Calculated properties

| Crystal | Space group | Case | Method | Remark | Result | lab value |
|---|---|---|---|---|---|---|
| gamma-InSe | R3m | +1.2% biaxial strain in the (10-10) plane | HSE06+D3 | - | ε⊥ (normal to the (10-10) plane) -0.471 % | - |
| tetragonal TiRh | - | -1.5% uniaxial strain along [001] | PET-MAD-S 1.6 (machine-learned potential) | - | cell volume per atom 15 Å³ per atom | unstrained TiRh (P4/mmm): volume 14.95 Å³/atom (diffraction) |
| tetragonal Au2PBi | I-42d | on the lattice of In2PBi | r²SCAN | - | avg. NN distance rNN 2.612 angstrom; mean Au-site bond distance (CN = 4) 2.770 angstrom | - |
| trigonal Ir5Co7 | P3m1 | - | mBEEF | not the ground state; doubtful: it includes the strain energy of another functional's geometry | formation energy from the elements 0.0 eV/atom | - |
| trigonal Mo2Pt2Se5Te3 | P3m1 | - | r2SCAN+rVV10 | - | elastic stiffness coefficient c44 13.83 GPa; ν (Hill average) 0.254 | - |
| orthorhombic silver tetrathioarsenate (Ag3AsS4) | Pmn2_1 | - | HSE | - | largest As–ligand distance in the first coordination shell 2.189 angstrom | - |
| tetragonal Ti8Ir | I4/mmm | at 12 GPa | GGA-PBEsol | - | near-Fermi-level density of states (DOS, window half-width ≈ 0.2 eV) 1.556 states/eV per atom | - |
| trigonal CsGeO6Cl | P312 | -1.6% uniaxial strain along [11-20] | MACE-MPA-0 (machine-learned potential) | - | energy relative to the unstrained structure -2.894 meV per atom; stress along the uniaxial loading direction (positive for tension) 0.493 GPa | - |
| Na4Cd4P2BiSb | Pm | +2.25% shear strain between [100] and [010] | GGA-PBEsol | - | avg. NN distance rNN 2.779 angstrom; distance from bismuth to the closest atom in its first coordination shell 2.940 angstrom; largest Bi–ligand distance in the first coordination shell 3.036 angstrom | - |
| orthorhombic LaTiO3 | Pnma | +6.75% shear strain between [010] and [001] | r²SCAN | - | near-Fermi-level density of states (DOS, window half-width ≈ 0.4 eV) 0.465 states/eV per atom; energy relative to the unstrained structure 13.10 meV per atom; shear stress 5.148 GPa | - |
| rhombohedral Ag3NbS3Se | R3m | - | LAK | doubtful: it includes the strain energy of another functional's geometry | formation energy from the elements -0.6 eV/atom | - |
| trigonal In3AlGa2As3Sb3 | P31m | - | GGA-PBEsol | - | formation energy from the elements -0.2 eV/atom | - |
| Y3Mg4Al2 | C2/m | - | GGA-PBEsol | - | near-Fermi-level density of states (DOS, window half-width ≈ 0.2 eV) 0.637 states/eV per atom | - |
| cubic Zr2FeRh | Fm-3m | - | mBEEF | - | net spin moment 0.3 Bohr magnetons per atom | - |
| monoclinic TaTi2W3Al2 | C2 | - | AM05 | - | near-Fermi-level density of states (DOS, window half-width ≈ 0.2 eV) 1.114 states/eV per atom | - |
| orthorhombic Al8SiCN4S2 | Amm2 | -4.5% uniaxial strain along [100], other dimensions held | r²SCAN | doubtful | energy relative to the unstrained structure 22.64 meV per atom | - |
| monoclinic Sr2WAgO6 | C2/m | +3.6% uniaxial strain along [001], other dimensions held | AM05 | - | computed electronic band gap 0.0 eV | - |
| Cd4SnSiO8 | P2/m | - | HSE | - | formation energy from the elements -1.5 eV/atom | - |
| Y2Ir2Co | Immm | at 15 GPa | BLYP | - | net spin moment 0.2 Bohr magnetons per atom | - |
| tetragonal ordered Sn0.5Ge0.5Te2 | P-42c | - | r²SCAN | doubtful: it relaxed to a cell whose proportions differ from the given one's by over 8%; without LO-TO splitting | top zone-centre optical mode 247 cm-1 | - |
| Rb2LaBiTe4 | P2/m | at 1 GPa | r²SCAN | - | harmonic mean of the directional hole effective masses 0.597 mₑ; shear modulus (VRH average) 16.45 GPa; Young's modulus (Voigt–Reuss–Hill average) 42.05 GPa; ν (Hill average) 0.278; polycrystalline longitudinal sound velocity 3.127 km/s | - |
| hexagonal vanadium(II) selenide (VSe) | P6_3/mmc | -2% biaxial strain in the (0001) plane | r²SCAN | not the ground state | cell volume per atom 19 Å³ per atom | unstrained VSe (P63/mmc): volume 16.59 Å³/atom (diffraction) |
| tetragonal Co5Ir | P4/mmm | -1.5% biaxial strain in the (001) plane | GGA-PBEsol | - | cell volume per atom 11 Å³ per atom | - |
| Sn2SeTe | - | sheet, +1% biaxial strain in its plane | HSE | - | avg. NN distance rNN 2.780 angstrom; distance between the outermost atomic planes 2.855 angstrom; distance from tellurium to the closest atom in its first coordination shell 2.899 angstrom; largest Te–ligand distance in the first coordination shell 3.409 angstrom | - |